{"compound": "zirconium tantalum nitride Zr3Ta3N", "space_group": "Fd-3m, no. 227", "method": "LDA", "net magnetization [μB/atom]": 0.00}
{"compound": "zinc gold fluoride ZnAu2F8", "space_group": "P2_1/c, no. 14", "method": "r²SCAN", "shear modulus of elasticity [GPa]": 16, "E-modulus [GPa]": 39}
{"compound": "mercury indium selenide Hg3In2Se6", "space_group": "C2, no. 5", "method": "HSEsol", "net magnetization [μB/atom]": 0.00}
{"compound": "intermetallic Y3In5 (110)", "space_group": "Cmcm, no. 63", "method": "r²SCAN", "workfunction [eV]": 3.97}
{"compound": "erbium copper germanide ErCuGe", "space_group": "P6_3mc, no. 186", "system": "(10-12) surface plane", "method": "r²SCAN", "surface formation energy [J m-2]": 1.40}
{"compound": "hafnium cadmium silicide Hf15CdSi16", "space_group": "Cm, no. 8", "method": "r²SCAN", "shear modulus of elasticity [GPa]": 87, "E-modulus [GPa]": 218}
{"compound": "yttrium iridium oxide Y3IrO6", "space_group": "R-3, no. 148", "method": "r²SCAN", "density [g/cm3]": 6.83, "energy above the convex hull of competing phases [meV/atom]": 78, "cohesive energy E_c [eV/atom]": 6.70}
{"compound": "ordered Ba0.5Sr0.5O2", "space_group": "C2/m, no. 12", "method": "r2SCAN0", "atomic volume [Å3/atom]": 15.2}
{"compound": "CaLa2S4", "space_group": "I-42d", "system": "(100) surface", "method": "r²SCAN", "remark": "may be polar", "surface formation energy [J m-2]": 1.00}
{"compound": "BiAl7C32N16H32Br24", "space_group": "C2, no. 5", "method": "HSE06", "calculated fundamental gap including spin–orbit effects [eV]": 2.78}
{"compound": "I3La3Sb (100)", "space_group": "I4_132, no. 214", "method": "r²SCAN", "workfunction [eV]": 2.84}
{"compound": "CuGe12P3Si16", "space_group": "P1, no. 1", "system": "Fe interstitial", "method": "r2SCAN, against HSE06's band edges", "donor ionization energy [eV]": 0.44, "deepest defect level measured from the nearest band edge [eV]": 0.15}
{"compound": "Sc48C24N", "space_group": "P-31m", "system": "no spin", "method": "r²SCAN", "formation energy [eV/atom]": -0.56}
{"compound": "omeiite (As2Os)", "method": "r2SCAN+rVV10", "calculated band gap [eV]": 0.80, "observed": "optical gap 0.9 eV (at 300 K, by optical reflection, on a polycrystal)"}
{"compound": "SbSi2Ti5 (105)", "space_group": "I4/mcm, no. 140", "method": "PBEsol", "surface formation energy [J m-2]": 2.07}
{"compound": "intermetallic Ca2In", "space_group": "P6_3/mmc, no. 194", "method": "r²SCAN", "shear modulus of elasticity [GPa]": 14, "E-modulus [GPa]": 37}
{"compound": "intermetallic LaGdAl4 (110)", "space_group": "F-43m, no. 216", "method": "r²SCAN", "surface formation energy [J m-2]": 1.24}
{"compound": "lanthanum nickel phosphide La2Ni12P7", "space_group": "P-6, no. 174", "system": "(0001) surface plane, spin-unpolarized", "method": "r²SCAN", "surface formation energy [J m-2]": 1.31}
{"compound": "rubidium zinc bromide RbZnBr3", "space_group": "C2/c, no. 15", "method": "r2SCAN+rVV10", "atomic volume [Å3/atom]": 32.1}
{"compound": "holmium rhodium silicide HoRh2Si2", "space_group": "I4/mmm, no. 139", "system": "(001) surface plane", "method": "r²SCAN", "workfunction [eV]": 2.90}
{"compound": "intermetallic Sc3Pt2In3 (11-21)", "space_group": "P-62m, no. 189", "method": "RPBE", "adsorption energy of atomic oxygen at the GGA-RPBE level [eV]": -1.75}
{"compound": "vanadium silicide V5Si", "space_group": "Cmmm, no. 65", "method": "r²SCAN", "shear modulus of elasticity [GPa]": 72, "E-modulus [GPa]": 190}
{"compound": "tantalum gallium nitride Ta4Ga2N", "space_group": "Pbam, no. 55", "method": "r2SCAN+rVV10", "net magnetization [μB/atom]": 0.00}
{"compound": "ordered AgIn0.5Ga0.5Se2", "space_group": "I-4, no. 82", "system": "neutral Ag vacancy defect", "method": "r2SCAN+rVV10", "vacancy-induced change in total magnetic moment [μ_B]": 0.00}
{"compound": "TiMoAs2", "space_group": "Pmc21", "method": "r²SCAN", "net magnetization [μB/atom]": 0.00}
{"compound": "platinum thorium telluride PtTh4Te4", "space_group": "C2/m, no. 12", "method": "r²SCAN", "atomic volume [Å3/atom]": 34.2}
{"compound": "Ge4SeS3", "space_group": "P-1", "system": "Ru on Ge's site", "method": "the study of a defect in HSE06 (with r2SCAN+rVV10's lattice and size correction)", "E_A − E_VBM of the defect (HSE06) [eV]": 1.16, "depth of the deepest CTL from the closest band edge (HSE06 hybrid functional) [eV]": 0.48}
{"compound": "Cl4CsSb", "space_group": "P-1, no. 2", "method": "vdW-DF3-opt2", "atomic volume [Å3/atom]": 31.8}
{"compound": "strontium beryllium nitride SrBe2N2", "space_group": "I4/mcm, no. 140", "method": "r²SCAN", "net magnetization [μB/atom]": 0.00}
{"compound": "GeInSe3 (0001)", "space_group": "R-3, no. 148", "method": "r²SCAN", "surface formation energy [J m-2]": 0.04}
{"compound": "GeSe3Si", "space_group": "P2_1/c, no. 14", "method": "the study of doping limits (r2SCAN+rVV10, against HSE06's band edges)", "p-type Fermi-level pinning energy above the valence-band maximum [eV]": 0.28}
{"compound": "F19Fe10O (015)", "space_group": "Amm2, no. 38", "method": "r2SCAN+U", "surface formation energy [J m-2]": 0.73}